- gadolinium zirconium boride GdZr2B6 [P6/mmm, no. 191]: r2SCAN total magnetic moment per atom 0.80 μB/atom
- cobalt chromium fluoride Co2CrF6 [P42/mnm, no. 136]: PBE+U largest atomic magnetic moment 3.19 μ_B, spontaneous magnetization 0.00 T, energetic preference for ferromagnetism over the lowest-lying alternative ordering -29 meV per magnetic atom
- Be3(SO4)2Cl2 [I-4, no. 82]: HSE06 calculated smallest valence-to-conduction band separation at the same k-point 8.24 eV, theoretical density 2.34 g/cm³, energy relative to competing phases 41 meV/atom
- intermetallic Zr2Fe14Co3 [R-3m, no. 166]: PBE cell volume per atom 12.8 Å³/atom
- potassium actinium bromide K3AcBr6 [P-6m2, no. 187]: r²SCAN0 cell volume per atom 37.8 Å³/atom
- KTl2MoF6 [Fm-3m]: r²SCAN+U theoretical density 5.89 g/cm³, energy relative to competing phases 6 meV/atom [experiment: density 6 g/cm³ (elpasolite, powder)]
- YBe3As3 [R-3]: r2SCAN theoretical density 4.51 g/cm³, energy relative to competing phases -18 meV/atom, cohesion energy 4.10 eV/atom
- 3R-CuFeO2, compare: mixture: LDA DFT-LDA atomic volume 9.29 Å³/atom, formation energy in the local density approximation -1.171 eV/atom, maximum local magnetic moment (LDA) 0.90 μ_B [experiment: volume 11.41 Å³/atom (diffraction), formation enthalpy -1.38 eV/atom (single crystal, 298 K)]